Simulation summary

Ga2AlN3 (Cmc21), window: 150 450
functional: HSE06 hybrid DFT
HSE06 frequency of the most intense Raman mode in the 150–450 cm⁻¹ range: 409 cm⁻¹
dS/dΩ of the strongest Raman line within 150–450 cm⁻¹ (HSE06): 5.6 10⁻⁹ per cm and steradian
HSE06 differential Raman cross section per unit volume summed over all non-LO lines between 150 and 450 cm⁻¹: 13.2 10⁻⁹ per cm and steradian
integrated intensity of the strongest Raman peak between 150 and 450 cm⁻¹ relative to the whole spectrum (HSE06): 4 %
maximum phonon frequency ω_max at Γ (HSE06, no NAC): 724 cm⁻¹

AgZn2GaS4 (I-42m, No. 121)
functional: HSE06 hybrid DFT
remark: with a line 91% as strong at 271 cm⁻¹
HSE06 frequency of the most intense Raman mode in the 150–450 cm⁻¹ range: 348 cm⁻¹

tetragonal AgGaS2, window: 150 450
functional: HSE06 hybrid DFT
HSE06 frequency of the most intense Raman mode in the 150–450 cm⁻¹ range: 288 cm⁻¹
dS/dΩ of the strongest Raman line within 150–450 cm⁻¹ (HSE06): 1168.3 10⁻⁹ per cm and steradian
HSE06 differential Raman cross section per unit volume summed over all non-LO lines between 150 and 450 cm⁻¹: 1736.3 10⁻⁹ per cm and steradian
integrated intensity of the strongest Raman peak between 150 and 450 cm⁻¹ relative to the whole spectrum (HSE06): 59 %
maximum phonon frequency ω_max at Γ (HSE06, no NAC): 361 cm⁻¹
experiment: highest zone-centre phonon = 368 cm⁻¹ (a transverse E mode)

AsN9 (P21/c)
functional: HSE06+D3
remark: with a line 86% as strong at 156 cm⁻¹
HSE06 frequency of the most intense Raman mode in the 150–450 cm⁻¹ range: 423 cm⁻¹